First-principles data

1. breithauptite (NiSb) (P63/mmc, hexagonal), (11-20) face, slab thickness = 5.9 Å: DFT-LDA calculated band gap 0.00 eV
2. sodium chloride NaCl: r2SCAN meta-GGA calculated band gap 6.04 eV [experiment: band gap = 8.5 eV]
3. rhombohedral lithium gallium selenide LiGaSe2 (R3m, rhombohedral): DFT-LDA calculated band gap 0.00 eV [experiment: LiGaSe2 (Pna21): band gap = 3.66 eV (at 80 K, from the optical absorption edge, on a single crystal)]
4. trigonal ordered Cd0.5Zn0.5S (P3m1, trigonal), (11-20) face, slab thickness = 3.9 Å: DFT (PBE) calculated band gap 2.68 eV
5. trigonal ordered SnSe0.5S1.5 (P-3m1, trigonal), 2D sheet, 2L: DFT-LDA calculated band gap 1.03 eV
6. rhombohedral GeSb2Se4 (R3m, rhombohedral), 2D sheet, 1L: DFT-LDA (remark: doubtful: the gap is so narrow that the bands may be crossed or inverted) calculated band gap 0.03 eV
7. alpha-TiNBr, 2D sheet, 1L: HSE06 hybrid DFT calculated band gap 1.62 eV
8. tetragonal ZrO2, (100) face, slab thickness = 7.2 Å: HSE06@PBE calculated band gap 5.32 eV [experiment: bulk ZrO2 (tetragonal, P42/nmc): band gap = 5.8 eV]
9. orthorhombic magnesium zinc oxide MgZn2O3 (Imm2, orthorhombic), (010) face, slab thickness = 19.6 Å: HSE06 hybrid DFT calculated band gap 3.12 eV [experiment: MgZn2O3 (alloy, P63mc): band gap = 3.99 eV (film, optical transmission)]
10. wurtzite ZnTe (P63mc, hexagonal), (11-20) face, slab thickness = 4.2 Å: DFT-LDA calculated band gap 2.64 eV [experiment: ZnTe (P63mc): optical gap = 3.13 eV (nanostructure, 1.5 nm, (11-20) face, UV-Vis absorption)]
11. PbZnSeTe (R3m): DFT-LDA calculated band gap 0.47 eV
12. monoclinic ordered Si0.5Ge0.5 (C2/c, monoclinic): HSE06@PBE calculated band gap 1.05 eV [experiment: Si0.5Ge0.5 (alloy, amorphous): optical gap = 1.45 eV (film, hydrogenated a-Si,Ge:H, about 50 at.% Ge, glow discharge, Tauc plot)]
13. monoclinic Tl3NSeS2 (Cm, monoclinic): DFT-LDA calculated band gap 0.27 eV
14. beta-ZrSi, (110) face, slab thickness = 10.5 Å: DFT (PBEsol) calculated band gap 0.00 eV [experiment: bulk ZrSi (B27, Pnma): band gap = 0 eV (metallic, no gap)]
15. orthorhombic barium lead hafnium oxide BaPbHf2O6 (Amm2, orthorhombic): AM05 calculated band gap 3.57 eV
16. cubic PtK2Br6, (111) face, slab thickness = 5.8 Å: HSE06@PBE calculated band gap 2.62 eV
17. rhombohedral GaBAs2 (R3m, rhombohedral): GLLB-SC calculated band gap 0.31 eV
18. orthorhombic tantalum oxide Ta2O5 (Pmmn, orthorhombic), (010) face, slab thickness = 13.1 Å: r2SCAN meta-GGA calculated band gap 1.37 eV [experiment: bulk Ta2O5 (phase not stated): band gap = 4.2 eV (300 K)]
19. rhombohedral sodium indium sulfide NaInS2 (R-3m, rhombohedral), (11-20) face, slab thickness = 5.7 Å: HSE06@PBE calculated band gap 2.43 eV [experiment: bulk NaInS2 (R-3m): band gap = 2.3 eV]
20. zinc-blende GaN (F-43m), (110) surface, 11.3 Å film: DFT (PBE) calculated band gap 1.41 eV [experiment: bulk GaN (zincblende, F-43m): band gap = 3.3 eV (0 K, direct)]
21. stishovite (SiO2): HSE06@PBE calculated band gap 7.70 eV [experiment: optical gap = 8.75 eV (single crystal, 290 K, optical absorption threshold)]
22. Ta (Im-3m), (110) surface, 13.9 Å film: LDA (VWN) calculated band gap 0.00 eV [experiment: bulk Ta (Im-3m): band gap = 0 eV (a metal, no gap)]
23. Cd2ZnS2Se (Imm2), (100) surface, 6.1 Å film: DFT (PBEsol) calculated band gap 1.79 eV
24. HgSiCSe (R3m): PBE+rVV10L calculated band gap 0.00 eV
25. trigonal copper gallium sulfide CuGaS2 (P3m1, trigonal), (11-20) face, slab thickness = 5.7 Å: DFT (PBE) calculated band gap 0.90 eV [experiment: bulk CuGaS2 (chalcopyrite, I-42d): band gap = 2.43 eV (300 K)]
26. monoclinic ordered NiGe0.5Si0.5 (P21/m, monoclinic), (010) face, slab thickness = 6.8 Å: r2SCAN meta-GGA calculated band gap 0.00 eV
27. In4Te2SeS, sheet: PBE+D3(BJ) calculated band gap 1.03 eV
28. wurtzite CdS, (11-20) face, slab thickness = 6.2 Å: HSE06@PBE calculated band gap 2.97 eV [experiment: bulk CdS (P63mc): band gap = 2.42 eV]
29. tetragonal gold chloride AuCl (I41/amd, tetragonal): DFT (PBE) calculated band gap 1.99 eV
30. cubic strontium iron hydride Sr2FeH6 (Fm-3m, cubic), (111) face, slab thickness = 12.9 Å: HSE06 hybrid DFT (remark: doubtful) calculated band gap 2.77 eV
31. orthorhombic Sn2Pb3Se2Te3 (Imm2, orthorhombic), (010) face, slab thickness = 12.5 Å: DFT (PBEsol) calculated band gap 0.54 eV
32. monoclinic ordered InSe0.75S0.25 (Cm, monoclinic), 2D sheet, 2L: HSE06@PBE calculated band gap 1.82 eV